HSE gives MgHg2S3 in Cc, #9 a formation enthalpy of -0.66 eV atom⁻¹.
rMS-RPBEl gives In2BiSe in R-3m, #166 a formation enthalpy of -0.11 eV atom⁻¹.
AM05 predicts that AuAgF6 in P312, #149 (remark: doubtful: it includes the strain energy of another functional's geometry) has a formation enthalpy of -1.00 eV atom⁻¹.
GGA-PBEsol predicts that AgZnPS2O2 in C2 has a formation enthalpy of -1.02 eV atom⁻¹.
HSE gives OsNi6Cu in P4/mmm, #123 (remark: doubtful: a missing or small moment may come from starting with too little spin, or none) a formation enthalpy of 0.26 eV atom⁻¹.
GGA-PBEsol predicts that CsKZn2Sb2 in P-3m1 has a formation enthalpy of -0.37 eV atom⁻¹.
r²SCAN gives IrGa in P63/mmc, #194 a formation enthalpy of -0.23 eV atom⁻¹. Experiment gives IrGa (Pm-3m) a formation enthalpy of -86.6 kJ/mol (298 K, direct synthesis calorimetry).
LDA gives TaV3Co4Si4 in Pm, #6 (remark: doubtful: it includes the strain energy of another functional's geometry) a formation enthalpy of -0.70 eV atom⁻¹.
r²SCAN gives LaFe2Zn2C in P4/mmm a formation enthalpy of -0.09 eV atom⁻¹.
LDA gives CrAg3 in Pm-3m, #221 a formation enthalpy of 0.40 eV atom⁻¹.
PET-OMat-S (machine-learned potential) predicts that LaErAg2Si2 in P-3m1, #164 has a formation enthalpy of -0.56 eV atom⁻¹.
GGA-PBEsol gives RbCd4P2Sb in R-3m, #166 a formation enthalpy of -0.18 eV atom⁻¹.
r²SCAN gives CdScAlSe2Te2 in C2, #5 a formation enthalpy of -0.96 eV atom⁻¹.
PET-OMat-S (machine-learned potential) predicts that Hf2OsSi2 in C2/m, #12 has a formation enthalpy of -0.81 eV atom⁻¹.
HSE gives Nb3Ni2Si3Ge in Cm, #8 a formation enthalpy of -0.56 eV atom⁻¹.
GGA-PBEsol gives BeHg3STe3 in R3m a formation enthalpy of -0.12 eV atom⁻¹.
r²SCAN predicts that ordered Zr0.5Ti0.5S3 in P-1, #2 (remark: doubtful: it includes the strain energy of another functional's geometry) has a formation enthalpy of -1.30 eV atom⁻¹.
MS2 gives Pt3AgIn2 in P4/mmm, #123 (remark: doubtful: it includes the strain energy of another functional's geometry) a formation enthalpy of -0.31 eV atom⁻¹.
TM predicts that Fe5PdNi6 in Immm, #71 (remark: doubtful: it includes the strain energy of another functional's geometry) has a formation enthalpy of -0.05 eV atom⁻¹.
r²SCAN gives Y2Co4SiGe in Amm2, #38 (ferromagnetic configuration) (remark: doubtful) a formation enthalpy of -0.47 eV atom⁻¹.
PET-MAD-S 1.6 (machine-learned potential) predicts that Au2GeSe3 in Cc, #9 has a formation enthalpy of -0.13 eV atom⁻¹.
BEEF-vdW gives CdHfF6 in P3, #143 (remark: doubtful: it includes the strain energy of another functional's geometry) a formation enthalpy of -3.25 eV atom⁻¹.
r²SCAN+rVV10 predicts that Nb2Sn3Pb in Fdd2, #43 (remark: doubtful: it includes the strain energy of another functional's geometry) has a formation enthalpy of -0.10 eV atom⁻¹.
r²SCAN+rVV10 predicts that W2Ti3Hf2N7 in R3m has a formation enthalpy of -1.40 eV atom⁻¹.